| compound | space group | system | measured | functional | calculated bandgap energy [eV] |
|---|---|---|---|---|---|
| rutile magnesium difluoride | P42/mnm, No. 136 | - | band gap = 12.2 eV | HSE06@PBE | 9.34 |
| orthorhombic germanium(II) selenide | - | - | band gap = 1.0 eV (single crystal, optical absorption) | DFT-LDA | 0.59 |
| ilmenite-type LiNbO3 | R-3 | (10-11) surface, 8.7 Å film | bulk LiNbO3 (R3c): optical gap = 3.81 eV (optical absorption) | DFT (PBE) | 3.68 |
| M'-yttrium orthotantalate | P2/c, No. 13 | - | optical gap = 5.1 eV (at an unstated temperature, from absorption and luminescence, on a powder) | HSE06@PBE | 5.93 |
| ordered Ta0.6Nb0.4 | C2/m, No. 12 | (001) surface plane, film 15.4 angstroms in thickness | - | r²SCAN+rVV10 | 0.00 |
| Sr3AlN3 | P63/m | - | - | DFT (r2SCAN) | 0.87 |
| β-gallium monoselenide | - | 2D sheet, N = 2 layers | GaSe (P63/mmc): band gap = 3.5 eV (film, doped, 1 layer, 77 K, scanning tunnelling spectroscopy) | optB86b-vdW | 1.45 |
| spinel LiO4Ti2 | - | - | - | DFT (PBE) | 0.00 |
| AgCrSTe | Cm | - | - | DFT (PBEsol) | 0.00 |
| cubic barium difluoride | - | (111) surface plane, film 10.8 angstroms in thickness | bulk BaF2 (cubic fluorite, Fm-3m): band gap = 11.0 eV | DFT (PBE) | 6.07 |
| ordered Ta0.5Nb0.5C | P-6m2, No. 187 | - | - | LDA (VWN) | 0.00 |
| β-trisilicon tetranitride | - | (0001) surface plane, film 7.3 angstroms in thickness | bulk Si3N4 (amorphous): band gap = 5.0 eV (298 K) | DFT-LDA | 1.83 |